PBE+D3(BJ) gives Sc2Bi2Te3 (R-3m) a heat of formation of -0.26 eV/atom.

MACE-MPA-0 (machine-learned potential) predicts that ScPtAgGa (F-43m) has a heat of formation of -0.56 eV/atom.

DFT-PBE predicts that ordered Hf0.5Ti0.5GeSi (F222) (biaxially strained by -2.4% in the (001) plane) has an a-axis lattice constant of 4.923 Å, a length of lattice vector b of 8.420 Å, a c of 8.996 Å, a theoretical density of 7.620 g/cm3, an average nearest-neighbor distance of 2.647 Å and a shortest Hf–X distance (X in the first shell) of 2.672 Å.

DFT-PBEsol predicts that Ga3PSb2 (Imm2) has an a-axis lattice constant of 4.165 Å, a length of lattice vector b of 12.47 Å, a c of 5.869 Å, a theoretical density of 5.269 g/cm3 and an average nearest-neighbor distance of 2.455 Å.

DFT-PBE gives ordered Hf0.5Ti0.5C (Pmmn) (biaxially strained by +2.25% in the (010) plane) an a-axis lattice constant of 3.258 Å, a length of lattice vector b of 4.483 Å, a c of 6.504 Å, a theoretical density of 8.752 g/cm3, an average nearest-neighbor distance of 2.240 Å and a shortest C–X distance (X in the first shell) of 2.238 Å.

rev-vdW-DF2 gives Ga2SbCl (P-6m2) (at 1 GPa) a DOS within ~0.2 eV of EF of 0.275 states/eV per atom.

Experimentally, Li2AgBi (F-43m) has a volume of 19.10 Å³/atom (diffraction). PET-OMAD-S (machine-learned potential) predicts that Li2AgBi (Pm-3m) has a cell volume per atom of 18.5 Å^3/atom.

Tersoff (force field) predicts that ordered Ge0.625Si0.375 (P3m1) (-1% [11-20] uniaxial strain) has an E_strained − E_unstrained of 0.978 meV/atom and a uniaxial stress (+ tensile, − compressive) of -1.446 GPa.

r²SCAN+SOC predicts that GaBP2 (P-6m2) has an electron effective mass m* of 0.14 m_0.

As measured, TaN (P-6m2) at ambient pressure has a volume of 10.78 Å³/atom (diffraction). DFT (LDA) predicts that theta-TaN (P-6m2) (at 9 GPa) has a cell volume per atom of 10.2 Å^3/atom.

DFT-PBEsol gives ordered Ba0.5Sr0.5TiO3 (Pmm2) (+2.25% [100] uniaxial strain) an E_strained − E_unstrained of 4.477 meV/atom and a uniaxial stress (+ tensile, − compressive) of 5.237 GPa.

HSE03 predicts that ordered Hg0.5Zn0.5S (P3m1) has a calculated direct band gap of 1.304 eV.

DFT-r2SCAN gives Co3Ni2Cu3Al8 (Pmm2) (P = 20 GPa) a DOS within ~0.4 eV of EF of 0.289 states/eV per atom, a degree of spin polarisation around EF of 14.85 % and a largest atomic spin magnetic moment of 0.572 μB.

DFT-PBEsol gives LiPd (P-6m2) a DOS within ~0.2 eV of EF of 0.324 states/eV per atom, an average band velocity magnitude at EF of 7.491 10⁵ m/s, an unscreened plasma energy averaged over polarisation directions of 6.332 eV, an unscreened plasma energy in the basal plane of 7.354 eV, an ωp ∥ c of 3.481 eV and a ⟨ρλ⟩ (orientational average) of 10.22 10⁻¹⁶ Ω m².

RPBE gives Hf2NP (R-3m) a DOS within ~0.2 eV of EF of 0.226 states/eV per atom and an average band velocity magnitude at EF of 4.131 10⁵ m/s.

SevenNet-0+D3(BJ) (machine-learned potential) predicts that Y2ScInN4 (R3m) (+2.25% shear strain between [1-100] and [0001]) has an E_strained − E_unstrained of 1.608 meV/atom and a τ of 1.738 GPa.

SevenNet-l3i5 (machine-learned potential) predicts that ordered Sc0.5In0.5N (R-3m) (remark: without LO-TO splitting) has a highest optical phonon frequency at Γ of 610 cm-1.

DFT-PBE gives Li2BiSbO6 (P4/m) (P = 3 GPa) a cell volume per atom of 12.1 Å^3/atom.

AM05 predicts that scandium orthoaluminate (ScAlO3) (R-3c) (P = 15 GPa) (remark: doubtful: the differences between the cells may be largely numerical noise or rounding) has an electron effective mass m* of 2.04 m_0.

r²SCANh predicts that ordered Al0.25In0.75Sb (P-43m) has a calculated direct band gap of 0.755 eV.

DFT-HSE06 predicts that ordered PbSn4Se2.5Te2.5 (Cm) has a calculated direct band gap of 0.346 eV.

DFT-r2SCAN predicts that ordered PbS0.5Se0.5 (C2/m) (biaxially strained by +3% in the (001) plane) has a cell volume per atom of 29.1 Å^3/atom.

HSE06@PBE gives ordered HfS1.75Se0.25 (P3m1) a calculated direct band gap of 1.758 eV.

DFT-PBEsol predicts that alpha-potassium acid fluoride (+1.5% [110] uniaxial strain) has a ⟨ε⊥⟩ of -0.323 %.